Computed values

Q: What does DFT-r2SCAN give for cubic CdZn$_{3}$Te$_{4}$ (#215)?
A: The calculated smallest direct gap is 1.536 eV.

Q: What does DFT-PBEsol give for orthorhombic LaFe$_{2}$SbAs (#63)?
A: The lowest optical phonon at the zone centre (negative if imaginary) is -58.20 cm⁻¹.

Q: What does PET-MAD-S 1.6 (machine-learned potential) give for rhombohedral HgInPTe (#160) (remark: without LO-TO splitting)?
A: The highest zone-center phonon frequency is 297 cm-1.

Task: estimate the DFT-PBEsol result for cubic MnCo$_{2}$Sn (#225) (remark: without LO-TO splitting).
Answer: highest zone-center phonon frequency 249 cm-1

Q: What does PET-OMAD-S (machine-learned potential) give for monoclinic NiAl$_{5}$ (#12)?
A: The shear modulus (Hill average) is 42.27 GPa, the Young's modulus (Hill average) is 112.1 GPa, the Poisson's ratio (Hill average) is 0.326, the longitudinal speed of sound in a polycrystal is 6.666 km/s, the transverse speed of sound in a polycrystal is 3.385 km/s and the elastic Debye temperature is 462.9 K.

Task: estimate the AM05 result for hexagonal ZrCuGe (#194).
Answer: density of states within about 0.2 eV of the Fermi level 0.403 states/eV per atom

Task: estimate the DFT-PBEsol result for orthorhombic CdMg$_{3}$SeTe$_{3}$ (#38).
Answer: calculated smallest direct gap 1.274 eV

As measured, Se (P3221) has a smallest direct gap of 1.95 eV (at an unstated temperature).
Task: estimate the r2SCANh result for rhombohedral elemental selenium (#148).
Answer: calculated smallest direct gap 2.006 eV

Task: estimate the DFT (LDA) result for rhombohedral La$_{3}$FeBi (#160) (+2% biaxial strain in the (0001) plane, other dimensions held).
Answer: density of states within about 0.2 eV of the Fermi level 0.874 states/eV per atom, energy relative to the unstrained cell 9.441 meV/atom and mean in-plane stress, positive in tension 2.716 GPa

Q: What does LDA+SOC give for YCu2P2 (P-3m1)?
A: The density of states within about 0.2 eV of the Fermi level is 0.469 states/eV per atom.

Q: What does SevenNet-0 (machine-learned potential) give for monoclinic V$_{4}$NiPd (#10)?
A: The volume is 14 Å³/atom.

Task: estimate the DFT-HSE06 result for α-silver gallate (#166) (+3% shear strain between [11-20] and [0001]).
Answer: lowest optical phonon at the zone centre (negative if imaginary) 80.30 cm⁻¹